Computed values

At the DFT (r2SCAN) level, orthorhombic LaGaO3 (Pnma) shows a r2SCAN phonon thermal conductivity in the a direction at 300 K from Boltzmann transport theory of 5.45 W/m-K, a component of the lattice thermal conductivity tensor along b at 300 K (DFT-r2SCAN, BTE) of 4.97 W/m-K, a κL,c(300 K) from DFT (r2SCAN) + phonon BTE of 3.87 W/m-K, a MFP below which phonons contribute 50% of κ_lat at 300 K (r²SCAN, BTE) of 28.3 nm, an isotopically pure average lattice thermal conductivity at 300 K (r2SCAN, BTE) of 4.78 W/m-K and a four-phonon contribution to the total scattering rate of heat-carrying phonons at 300 K (BTE, r2SCAN) of 8.6 %. At the DFT (r2SCAN) level, loellingite iron diarsenide (temperature: 300) shows a κL,c(300 K) from DFT (r2SCAN) + phonon BTE of 41.33 W/m-K. In experiments on Ag2ZnSiS4 (monoclinic, Pc), the band gap is 3.28 eV (direct). At the HSE06+D3 level, tetragonal Ag2ZnSiS4 (I-4, tetragonal) shows a theoretical electronic band gap of 2.95 eV. At the Boltzmann equation in r2SCAN level, La6MoO12 (R-3) shows a fraction of the phonon thermal conductivity carried by interband tunneling at 300 K (r2SCAN BTE) of 14.76 %, a ratio of κL in the most conductive direction to that in the least conductive at 300 K (Boltzmann transport, r²SCAN) of 1.29, a lowest principal lattice thermal conductivity at 300 K from the phonon Boltzmann equation with r2SCAN force constants of 2.71 W/m-K, an average frequency-normalised phonon broadening at 300 K at the r2SCAN level of 3.3 % and a Tr(κL)/3 (r2SCAN, T = 300 K) of 2.97 W/m-K. When PtPb (P63/mmc) is measured, the volume is 21.49 Å³/atom (diffraction). At the DFT (r2SCAN) level, PtPb (P63/mmc) shows a mean atomic volume of 22.3 Å³ per atom. When Bi3O2S3 (I4/mmm) is measured, the volume is 20.31 Å³/atom (diffraction). According to r2SCAN+rVV10, monoclinic Bi3O2S3 (C2/m, monoclinic) has a mean atomic volume of 20.5 Å³ per atom. According to hybrid DFT (HSE06), orthorhombic CeU3O8 (Cmmm, orthorhombic) (remark: the magnetic order is undecided) has a largest atom-resolved magnetic moment of 1.67 μ_B, a magnetization of 0.43 T and an energetic preference for ferromagnetism over the lowest-lying alternative ordering of 0.0 meV per magnetic atom. According to strained cells' stresses (r2SCAN), Na2GeO3 (Cmc21) has a P-wave modulus (AMSET input) of 101 GPa. At the DFT (r2SCAN) level, monoclinic In2Si2O7 (indium disilicate) (P21/c, monoclinic) shows a ΔEf of -2.51 eV/atom. According to DFT (r2SCAN), rhombohedral Sr3ZnO4 (R-3c, rhombohedral) has an elastic shear modulus of 49 GPa and a modulus of elasticity of 124 GPa. According to r2SCAN+rVV10, a (010) slab of orthorhombic NiPd2Te2 (Ibam, orthorhombic) (spin-restricted) has a WF of 4.68 eV. At the PBEsol, with HSE06's band energies level, orthorhombic Na2CuP (Cmcm, orthorhombic) shows an acoustic-mode share of the resistance to electron transport, to the nearest 5 percent of 5 %, an electron transport relaxation time τe of 27 fs, a μe (best axis, full e–ph matrix elements) of 320 cm2/V·s, a magnitude of the thermoelectric power α for electron doping of 10¹⁸ cm⁻³ within that model of 360 uV/K, an electron density-of-states effective mass (HSE06) of 0.43 mₑ and an electron weighted mobility μw (mobility × DOS mass^(3/2)) of 44 cm2/V·s. According to DFT (r2SCAN), Ga3O3(AsO4) (R3m) has an elastic shear modulus of 66 GPa and a modulus of elasticity of 175 GPa. According to r2SCAN, quasi-harmonic to first order, MgZn3Se4 (I-42m) has an average linear CTE at 300 K (r2SCAN) of 7.4 ppm/K, a r²SCAN mean coefficient of linear thermal expansion (CLTE) between 300 and 1000 K of 8.0 ppm/K, a r2SCAN Grüneisen parameter γ at 300 K of 0.81 and a thermal pressure coefficient αK_T at 300 K calculated with r²SCAN of 1.33 MPa/K. Measurements on ZnV2O6 (C2/m) find a bulk modulus of 129 GPa (monoclinic ambient phase, 300 K, high-pressure synchrotron powder XRD). According to r2SCAN+U, brannerite-type zinc metavanadate has a compression modulus of 62 GPa. At the DFT (r2SCAN) level, a (0001) slab of rhombohedral ZnSn(BO3)2 (R-3, rhombohedral) (remark: may be polar) shows a specific surface energy of 2.23 J m-2. At the DFT (r2SCAN) level, YFeSbO6 (C2) shows a mean atomic volume of 12.3 Å³ per atom. At the HSE06 with independent particles level, triclinic RbSnTe3 (P-1, triclinic) shows a HSE06 high-frequency dielectric constant in the independent-particle approximation of 8.18 and an absorption coefficient α at λ = 193 nm from the HSE06 band structure of 119.74 per μm. At the AMSET without the carriers' screening of phonons (r2SCAN's bands fitted to HSE06's, with spin-orbit coupling) level, AgCd2GaTe4 (I-42m) (temperature: 900, bands: hse06, carriers: holes, doping: 19) shows a p-type carrier mobility at 900 K computed with AMSET of 21 cm2/V·s, a second-best-axis μp at 900 K computed with AMSET of 20 cm2/V·s, a relative contribution of polar optical phonons to hole scattering in the pure crystal at 900 K of 90 %, a polar optical phonon scattering rate of holes in the pure crystal at 900 K of 130.6 per ps, a hole drift mobility μ computed using AMSET at a carrier density of 10¹⁹ cm⁻³ and 900 K of 19 cm2/V·s and an electrical conductivity σ computed with AMSET for 10¹⁹ cm⁻³ hole doping at 900 K of 30 S/cm. According to r2SCAN+rVV10, trigonal CdSb2O6 (P-31m, trigonal) has a theoretical density of 6.57 g/cm^3, an energy relative to the most stable decomposition products of 5 meV per atom and a cohesive energy Ec of 4.27 eV/atom. According to DFT (r2SCAN), rhombohedral Ce6PaO12 (R-3, rhombohedral) has a MFP below which phonons contribute 50% of κ_lat at 300 K (r²SCAN, BTE) of 53.7 nm and a four-phonon contribution to the total scattering rate of heat-carrying phonons at 300 K (BTE, r2SCAN) of 3.5 %. At the DFT (r2SCAN) level, K2PdAs2 (Cmcm) shows an elastic shear modulus of 13 GPa and a modulus of elasticity of 32 GPa. At the perturbation theory (r2SCAN) level, Ca5In2Sb6 (Pbam) shows a high-frequency dielectric constant used as input to AMSET of 12.9. According to hybrid DFT (HSE06), rhombohedral Ba7Ti2Nb4O21 (R-3m, rhombohedral) has a theoretical smallest direct gap of 4.03 eV. According to r2SCANh, orthorhombic Ge2SiS6 (Ibam, orthorhombic) (remark: without LO-TO splitting) has a highest-frequency Γ mode without LO–TO splitting of 608 cm^-1. At the DFT (r2SCAN) level, the (10-14) surface of Mo4Ru (R-3m) shows a specific surface energy of 2.92 J m-2. At the DFT (r2SCAN) level, tetragonal CuGa2AsS2 (I-4m2, tetragonal) shows a ΔEf of -0.59 eV/atom. According to DFT (r2SCAN), D019 MoIr3 has an elastic shear modulus of 203 GPa and a modulus of elasticity of 514 GPa. At the hybrid DFT (HSE06) level, tetragonal CaAs2 (I4122, tetragonal) shows a theoretical smallest direct gap of 0.88 eV. According to DFT (r2SCAN), tetragonal VCu (P4/nmm, tetragonal) has a theoretical density of 7.53 g/cm^3, an energy relative to the most stable decomposition products of 73 meV per atom, a cohesive energy Ec of 4.21 eV/atom and a DOS(EF) of 0.62 per eV per atom. At the r2SCAN+rVV10 level, a (114) slab of scheelite-type calcium molybdate (I41/a, tetragonal) shows a specific surface energy of 0.83 J m-2. At the DFT (r2SCAN) level, a (011) slab of orthorhombic Ca7SnN6 (Ibam, orthorhombic) shows a specific surface energy of 1.06 J m-2.